[PET-OMAD-S+D3(BJ) (machine-learned potential)] trigonal Zn5Hg2MgS8 (#156): enthalpy of formation = -0.8 eV/atom
[r²SCAN] tetragonal In2Au3AgCa2 (#115): density = 9.828 g/cm^3, mean nearest-neighbour (NN) spacing = 3.009 angstrom, a-axis lattice constant = 4.936 angstrom, unit-cell edge length c = 6.994 angstrom, Ag–neighbour distance averaged over the 8 closest atoms = 3.032 angstrom, Au–neighbour distance averaged over the 8 closest atoms = 3.022 angstrom
[LDA] hexagonal ZnCaGe (#194): V/N = 20 Å3/atom
[GGA-PBEsol] orthorhombic IrTa (#62): resistivity ρ at 300 K = 51 micro-ohm cm
[GGA-PBEsol] monoclinic Bi3AuO6 (#10): frequency of the lowest Γ-point optical mode (negative values denote imaginary frequencies) = 50.18 cm⁻¹
[HSE] rhombohedral Al5AsSb4 (#160), +2% [1-100] uniaxial strain: average strain perpendicular to the loading direction = -0.471 %
[GGA-PBEsol] cubic Cu7Si (#225), +1% [110] uniaxial strain: near-Fermi-level density of states (DOS, window half-width ≈ 0.2 eV) = 0.278 states/eV per atom, strain energy Es = 0.608 meV/atom, tension-positive uniaxial stress = 1.647 GPa
[PBEsol+DMFT] orthorhombic CuSr2O3 (#71): largest paramagnetic-state d-shell local moment at long times = 0.139 μB, max. d-shell μ_inst = 0.760 μB, quasiparticle mass enhancement = 1.616
[MACE-MPA-0 (machine-learned potential)] orthorhombic Al3Cu2Ni (#65): enthalpy of formation = -0.3 eV/atom
[TASK] alpha-Bi2Te3, pressure: 6 GPa: calculated Eg = 0.5 eV; vs measured: Bi2Te3 (rhombohedral tetradymite, R-3m) at ambient pressure: band gap 0.13 eV (earlier experiments)
[HISS] HfTaN (Cmmm): calculated Eg = 0.0 eV
[SevenNet-0 (machine-learned potential)] triclinic In4Pt7Pd (#2): GH = 31.08 GPa, aggregate Young's modulus Y (VRH) = 87.83 GPa, largest normal-mode wavenumber at the simulation cell's Brillouin-zone center = 163.0 cm⁻¹, enthalpy of mixing ΔH_mix from the C2/m end members Pd2In and Pt2In = -10.33 meV/atom, Poisson's ratio (Hill) = 0.413, longitudinal wave velocity of the polycrystalline aggregate = 3.678 km/s
[PET-MAD-S 1.6+D3(BJ) (machine-learned potential)] trigonal Al2BP2As (#156), -0.5% (10-10) biaxial strain: V/N = 18 Å3/atom
[MACE-MPA-0 (machine-learned potential)] monoclinic CuNaBa4O6 (#12) (remark: doubtful: the cell and its end members may not have kept one structure): enthalpy of mixing ΔH_mix from the Immm end members Ba2NaO3 and Ba2CuO3 = -86.46 meV/atom
[r²SCAN] cubic AgLuRb2Cl6 (#225): V/N = 29 Å3/atom
[GGA-PBEsol] Rh3Pd3Zn3InGa2 (Cmm2): enthalpy of formation = -0.6 eV/atom
[LDA] CsKAg2ZrS4 (P2) (remark: doubtful: it includes the strain energy of another functional's geometry): enthalpy of formation = -1.1 eV/atom
[GGA-PBEsol] orthorhombic Cu2SiS2Te (#44): bulk modulus B = 80 GPa
[rVV10] trigonal Mo3WSSe7 (#156), pressure: 3 GPa: calculated Eg = 0.5 eV
[r²SCAN] hexagonal ZnSnSe2 (#186): electron effective mass = 0.40 m₀
[r²SCAN] tetragonal AlRh2Nb (#123): near-Fermi-level density of states (DOS, window half-width ≈ 0.2 eV) = 0.513 states/eV per atom, average band velocity magnitude at EF = 6.019 10⁵ m/s, polarization-averaged intraband plasma energy = 6.361 eV, ωp (basal plane) = 6.253 eV, Drude plasma frequency for light polarized along c = 6.571 eV, directionally averaged resistivity–mean free path product = 8.408 10⁻¹⁶ Ω m²
[GGA-PBEsol] tetragonal Zn2FePd3 (#123), lattice fixed to that of Pd3FeCu2 (remark: without LO-TO splitting): highest phonon wavenumber at q = 0 (without LO–TO splitting) = 231 cm⁻¹
[r²SCAN] orthorhombic CoCsS2 (#71): frequency of the lowest Γ-point optical mode (negative values denote imaginary frequencies) = 23.50 cm⁻¹
[GGA-PBEsol] tetragonal Cu2NiFe (#99): near-Fermi-level density of states (DOS, window half-width ≈ 0.2 eV) = 0.688 states/eV per atom, average band velocity magnitude at EF = 3.931 10⁵ m/s, spin polarization near the Fermi level = -40.49 %, largest on-site spin moment = 2.535 μB